DFT results

HSE06 hybrid DFT predicts that La2Rh4NiPdB2 (I4/mmm) (-1.5% uniaxial strain along [001]) has a cell volume per atom of 15.0 Å3/atom.
N12 predicts that LiNbOsSi (F-43m) (remark: doubtful: the gap is so narrow that the bands may be inverted) has a reciprocal of the direction-averaged inverse hole effective mass of 0.483 m_e.
r²SCAN+rVV10 gives PbSnSSe (R3m) (+0.8% uniaxial strain along [1-100]) a strain-induced change in total energy of -0.111 meV/atom and a uniaxial normal stress (compression negative) of 0.109 GPa.
HSE06 hybrid DFT gives Hf2TaVC4 (Cmmm) a density of electronic states g(E) within roughly 0.2 eV on either side of the Fermi level of 0.335 states/eV per atom.
HSE06+D3 predicts that α-KrF2 (I4/mmm) (at 8 GPa) has a lattice parameter along the a axis of 3.726 Å, a unit-cell edge length c of 6.290 Å, a mass density of 4.633 g/cm³, a mean nearest-neighbour distance of 1.865 Å, a shortest Kr–neighbor distance in the first coordination shell of 1.865 Å and a longest Kr bond length in the first coordination shell of 1.865 Å. When KrF2 (I4/mmm) at ambient pressure is measured, a = 4.179, c = 6.489 Å (single crystal, 148 K, single-crystal X-ray diffraction). When KrF2 (solid) at ambient pressure is measured, the density is 3.2 g/cm³.
DFT (PBEsol) predicts that Ni3Zn2Al (Cmmm) has a density of electronic states g(E) within roughly 0.2 eV on either side of the Fermi level of 0.425 states/eV per atom, a Hill-averaged shear modulus G_H of 70.48 GPa, a modulus of elasticity (Hill average) of 186.1 GPa, a Poisson's ratio from the Hill-averaged bulk and shear moduli of 0.320, a polycrystalline longitudinal sound velocity of 5.773 km/s and a shear sound speed (polycrystalline) of 2.969 km/s.
r2SCAN meta-GGA gives Na2TiTeO6 (R3) (-2.4% biaxial strain in the (0001) plane, other dimensions held) a lowest ω_opt(Γ) (< 0 if imaginary) of 168.9 cm-1.
r²SCAN+D3(BJ)-ATM gives SbTaO4 (Cmc21) a theoretical band gap of 3.07 eV. When SbTaO4 (phase not stated) is measured, the band gap is 3.7 eV (powder).
TPSS predicts that HfTaNbC3 (P3m1) (-1.2% biaxial strain in the (11-20) plane) has a density of electronic states g(E) within roughly 0.2 eV on either side of the Fermi level of 0.278 states/eV per atom.
HSE06 hybrid DFT predicts that Ag4OSe (P4mm) has a cell volume per atom of 23.5 Å3/atom.
DFT (PBEsol) gives Al5Ge (Cmmm) (remark: without LO-TO splitting) a highest-frequency Γ mode without LO–TO splitting of 306 cm-1.
HISS gives ScZrSi2Bi2 (P4mm) a cell volume per atom of 21.5 Å3/atom.
DFT-LDA predicts that PbSe2 (I4/mcm) has a lowest ω_opt(Γ) (< 0 if imaginary) of -50.30 cm-1.
PBEsol0 gives scandium sesquiselenide (C2/c) a theoretical band gap of 2.03 eV. Measurements on Sc2Se3 (Fddd) find a band gap of 2.13 eV.
HISS gives Pd2AuCu3 (P4/mmm) a cell volume per atom of 13.9 Å3/atom.
GAM predicts that Ga2SeTe2 (Cc) has a cell volume per atom of 33.3 Å3/atom.